DFT results

Rh2CsAs2 [I4/mmm, #139], (101) surface, 11.5 Å film
functional: SevenNet-l3i5 (machine-learned potential)
γ_surf: 0.55 J/m^2

SnCoFeCuGe [Pmma, #51]
functional: HSE
remark: doubtful
average volume per atom: 15.3 A^3/atom

MoW4Ta2 [Cm, #8], (010) surface, 9.0 Å film
functional: HSE
electronic density of states near the Fermi level (within about 0.2 eV): 0.495 states/eV per atom

W5Ta2 [C2/m, #12]
functional: r²SCAN
mean interatomic distance between tungsten and its 8 nearest neighbouring atoms: 2.765 Å

HfCuScS4 [Imma, #74], substitutional As on the S site (next to 1 Cu, 1 Hf and 2 Sc), 1 in 16
functional: HSE
calculated largest eigenvalue gap in the neighborhood of the Fermi level: 0.490 eV
calculated energy of the lowest unoccupied state relative to the highest occupied state: 0.000 eV

Mo6BaKTe6 [P-6, #174]
functional: r²SCAN+SOC
remark: doubtful
electronic density of states near the Fermi level (within about 0.4 eV): 0.278 states/eV per atom

IrCs2F6 [Fm-3m, #225], neutral Cs vacancy, 36-atom cell
functional: r²SCAN
total magnetic moment per cell: 5 μB
highest spin magnetic moment among all atomic sites: 0.717 μB

Cs3As [P63cm, #185], neutral Cs vacancy (next to 3 As and 9 Cs), 24-atom cell, Cs-rich
functional: r²SCAN
ΔEf: 0.99 eV

Y3Au3Ag3In2Ga [Imm2]
functional: rev-vdW-DF2
electronic density of states near the Fermi level (within about 0.4 eV): 0.370 states/eV per atom

BiTaO4 [P-1], Ni substituting for Bi (site 2 of 2), 12.5% Ni
functional: HISS
calculated largest eigenvalue gap in the neighborhood of the Fermi level: 3.031 eV
calculated energy of the lowest unoccupied state relative to the highest occupied state: 3.031 eV
total magnetic moment per cell: 1 μB
highest spin magnetic moment among all atomic sites: 0.924 μB
lab value: undoped BiTaO4 (P-1): band gap 2.77 eV (powder, UV-visible diffuse reflectance)

CoB2SnO6 [R-3], N substituting for O, 1 in 18
functional: LDA
remark: doubtful: the moment doesn't fit the electron count, so bands are partly filled on this k-mesh
calculated largest eigenvalue gap in the neighborhood of the Fermi level: 0.507 eV
calculated energy of the lowest unoccupied state relative to the highest occupied state: 0.000 eV

Sn2SiTe3S [Cm, #8]
functional: PET-OMat-S (machine-learned potential)
highest Γ-point phonon frequency of the simulation cell: 435.7 1/cm

MoVGe4 [Cmme, #67]
functional: r²SCAN
electronic density of states near the Fermi level (within about 0.4 eV): 0.353 states/eV per atom
Voigt–Reuss–Hill shear modulus: 130.3 GPa
Hill-averaged Young's modulus: 307.8 GPa
Poisson's ratio (Voigt–Reuss–Hill average): 0.181
polycrystalline longitudinal sound velocity: 6.390 km/s
polycrystalline transverse sound velocity: 3.988 km/s

Pt3Se4 [R-3m, #166], substitutional Cl on the Se site (site 2 of 2), 1 in 16
functional: r²SCAN
electronic density of states near the Fermi level (within about 0.4 eV): 0.308 states/eV per atom

Ta4GaTe2Se2S4 [Imm2]
functional: GGA-PBEsol
electronic density of states near the Fermi level (within about 0.4 eV): 0.343 states/eV per atom
Voigt–Reuss–Hill shear modulus: 32.63 GPa
Hill-averaged Young's modulus: 84.53 GPa
highest Γ-point phonon frequency of the simulation cell: 398.4 1/cm
Poisson's ratio (Voigt–Reuss–Hill average): 0.295
polycrystalline longitudinal sound velocity: 3.834 km/s

SnTi2N [P63/mmc, #194], (11-20) surface, 7.8 Å film
functional: r²SCAN
γ_surf: 1.54 J/m^2

Sc6CN2 [C2/m]
functional: GGA-PBEsol
remark: without LO-TO splitting
top zone-centre optical mode: 545 1/cm

NbGeAs [P4/nmm], (100) surface, 8.9 Å film
functional: GGA-PBEsol
electronic density of states near the Fermi level (within about 0.2 eV): 0.543 states/eV per atom

Zn3Cd4MgS8 [Pm, #6], substitutional In on the Cd site (site 3 of 4), 1 in 8
functional: GGA-PBEsol
substitution energy E_sub: 0.95 eV

GaFeMnV [F-43m, #216], (110) surface, 6.0 Å film
functional: r²SCAN
remark: doubtful
net spin moment: 0.97 Bohr magnetons per atom

Ni2MgP2 [I4/mmm, #139], (100) surface, 9.6 Å film
functional: GGA-PBEsol
WF: 4.52 eV

B8 AlP
functional: SevenNet-0 (machine-learned potential)
average volume per atom: 16.6 A^3/atom

Ru5Mo [P-6m2, #187], substitutional W on the Mo site, 16.7% W
functional: LDA
electronic density of states near the Fermi level (within about 0.4 eV): 0.918 states/eV per atom

Co3Ru3WTi [P-4m2, #115], substitutional Zr on the Ti site, 1 in 4
functional: GGA-PBEsol
electronic density of states near the Fermi level (within about 0.4 eV): 1.105 states/eV per atom